Calculated properties

tetragonal BaSrZr2O6 in P4/mmm was studied in MACE-MPA-0 (machine-learned potential), where its volume equals 15.1 Å^3/atom.
NiAs-type SnCu (+1.5% uniaxial strain along [0001]) was studied in PBEsol, where its volume equals 18.5 Å^3/atom. Experiment gives unstrained SnCu (P63/mmc) a volume of 19.33 Å³/atom (diffraction).
Within MACE-MPA-0 (machine-learned potential), Li2PdH4 in I4/mmm (+1.5% biaxial strain in the (001) plane) is found to have a volume of 10.1 Å^3/atom.
Within PBEsol, tetragonal Fe2CoPd in P4/mmm (-1% biaxial strain in the (001) plane) is found to have a volume of 12.1 Å^3/atom.
rock-salt InSe in Fm-3m was studied in PBE, where its volume equals 26.0 Å^3/atom.
Within LDA, monoclinic W2F5 in C2/c is found to have a volume of 12.7 Å^3/atom.
Within PET-OMAD-S (machine-learned potential), TiTa in Pm-3m is found to have a volume of 16.9 Å^3/atom.
CsSnI2Br in P4/mmm (+0.8% biaxial strain in the (001) plane) was studied in MACE-MPA-0+D3(BJ) (machine-learned potential), where its volume equals 45.2 Å^3/atom.
CaFeOS in Pmmm was studied in PBE, where its volume equals 16.9 Å^3/atom. Experiment gives CaFeOS (P63mc) a volume of 17.29 Å³/atom (293 K, diffraction).
Within SCAN, tetragonal Ta2O5 in I4/mmm (at 6 GPa) is found to have a volume of 18.0 Å^3/atom. When Ta2O5 (Pmmm) at ambient pressure is measured, the volume is 12.73 Å³/atom (diffraction).
Within r2SCAN, rhombohedral IrCo3Si4 in R3 is found to have a volume of 11.3 Å^3/atom.
Within PBE, tetragonal YNi4Zn8 in I4/mmm is found to have a volume of 14.2 Å^3/atom.